{"compound": "Cu2CoSnSe4", "space_group": "Fmm2", "system": "at 1.5 GPa", "method": "PET-OMat-S (machine-learned potential)", "cell volume per atom [Å³ per atom]": 23, "expt.": "Cu2CoSnSe4 (I-42m) at ambient pressure: volume 22.72 Å³/atom (diffraction)"}
{"compound": "In₂Ga₃AlN₆ (indium gallium aluminum nitride)", "space_group": "P3m1", "method": "SevenNet-0 (machine-learned potential)", "cell volume per atom [Å³ per atom]": 13}
{"compound": "intermetallic MgAl", "space_group": "R-3m", "method": "MEAM (force field)", "cell volume per atom [Å³ per atom]": 20}
{"compound": "ordered Sn₀.₂Si₀.₈C", "space_group": "R3m", "method": "PET-OMat-S (machine-learned potential)", "cell volume per atom [Å³ per atom]": 12}
{"compound": "ordered Ca₀.₅Sr₀.₅TiO₃", "space_group": "Amm2", "system": "(001)-plane biaxial strain: -1%", "method": "r2SCAN meta-GGA", "cell volume per atom [Å³ per atom]": 12}
{"compound": "CaZn2Pb2", "space_group": "P4/nmm", "method": "AM05", "cell volume per atom [Å³ per atom]": 25}
{"compound": "Sr2ZrTiO6", "space_group": "P4/mmm", "system": "at 12 GPa", "method": "PET-OMat-S (machine-learned potential)", "cell volume per atom [Å³ per atom]": 13}
{"compound": "ordered Mg₀.₅Cd₀.₅S", "space_group": "P3m1", "method": "MACE-MPA-0+D3(BJ) (machine-learned potential)", "cell volume per atom [Å³ per atom]": 24}
{"compound": "AlAgO₃ (aluminum silver oxide)", "space_group": "Pm-3m", "method": "DFT (PBEsol)", "cell volume per atom [Å³ per atom]": 12}
{"compound": "CoAgCuPd", "space_group": "P3m1", "system": "+1.6% biaxial strain in the (0001) plane", "method": "SevenNet-l3i5 (machine-learned potential)", "cell volume per atom [Å³ per atom]": 16}
{"compound": "Sn3GeSi2", "space_group": "P3m1", "method": "SevenNet-l3i5 (machine-learned potential)", "cell volume per atom [Å³ per atom]": 28}
{"compound": "calcite-type zinc carbonate", "method": "DFT (PBE)", "cell volume per atom [Å³ per atom]": 10, "expt.": "volume 9.39 Å³/atom (diffraction)"}